DFT results

Within r2SCAN+rVV10, the (001) surface of Ge5Si3S16 (P1) is found to have a surface energy σ of 0.1 J m-2.
Within r2SCAN, for one domain at 0 K, orthorhombic Cd2 Mg1 O4 Sr1 (Pmn2₁) is found to have an absolute c-axis piezoelectric strain coefficient d33 of 50.9 pC/N.
cubic Mg1 O6 Sb1 Sr2 (Fm-3m) was studied in r²SCAN, where its bulk modulus B equals 132 GPa.
Within the Bethe-Salpeter equation (on r2SCAN's bands), orthorhombic Hf2 O13 Ti2 V2 (Cmm2) (gap: G0W0) is found to have a Bethe-Salpeter binding energy Eb of the first singlet exciton of 1.152 eV, a splitting between the lowest singlet exciton and the first bright exciton of 779 meV, an energy difference ΔE between the first non-dark singlet state and the lowest singlet state of 616 meV, a total oscillator strength per unit volume of the lowest-energy bright exciton of 0.38 per nm³, an oscillator strength f of the lowest-energy bright exciton, maximized over light polarization of 1.1 per nm³ and a singlet–triplet energy gap ΔEST of 24.5 meV.
Within r²SCAN, tetragonal Ga1 Nb1 O8 Zr2 (I-42m) is found to have a static k value of 33.
MgVO2 (P4/mmm) (temperature: 300) was studied in HSE06, where its four-phonon scattering fraction for heat-carrying phonons at 300 K (BTE, HSE06) equals 10.0 % and its phonon mean free path at 50% cumulative lattice thermal conductivity at 300 K (BTE, HSE06) equals 38.3 nm.
A (210) slab of cubic As1 Rh1 Te1 (P2₁3) was studied in r²SCAN (remark: may be polar), where its surface energy σ equals 1.2 J m-2.
triclinic Be2 N3 V1 (P1) was studied in r²SCAN, where its atomic volume equals 9 Å³/atom.
Within r²SCAN, a (101) slab of orthorhombic Al1 B12 Li1 Mg2 Y2 (Pmc2₁) is found to have a surface energy σ of 2.1 J m-2.
Within r²SCAN, the (210) surface of TiIrSbO6 (P42nm) (remark: may be polar) is found to have a surface energy σ of 1.5 J m-2.
In experiments on V2O5 (Pmmn), the thermal conductivity is 4.4 W/(m K) (298 K). Within Boltzmann equation in r2SCAN+U, high-pressure δ-vanadium(V) oxide (temperature: 300) is found to have an isotropically averaged lattice contribution to the thermal conductivity at 300 K (DFT+U, r2SCAN functional) of 6.90 W/m-K, a smallest principal value of the lattice thermal conductivity tensor at 300 K from the Boltzmann transport equation with r²SCAN+U of 5.11 W/m-K, a κ_lat anisotropy ratio (max/min) at 300 K from BTE calculations using r2SCAN with a Hubbard U correction of 1.78, a r2SCAN+U average phonon linewidth-to-frequency ratio at 300 K of 2.3 % and a relative contribution of phonon coherences to the lattice thermal conductivity at 300 K (BTE, r2SCAN+U) of 9.98 %.
In experiments on MgTe (F-43m), the band gap is 3.6 eV. In experiments on MgTe (phase not stated), the band gap is 3.49 eV. In experiments on MgTe (wurtzite, P63mc), the density is 3.85 g/cm³. Within HSEsol, cubic magnesium telluride (MgTe) (Fm-3m) is found to have a calculated direct gap Eg^dir of 3.15 eV, a calculated Eg (with SOC) of 0.77 eV, a density of 4.92 g/cm3 and an energy above the convex hull of competing phases of 28 meV atom⁻¹.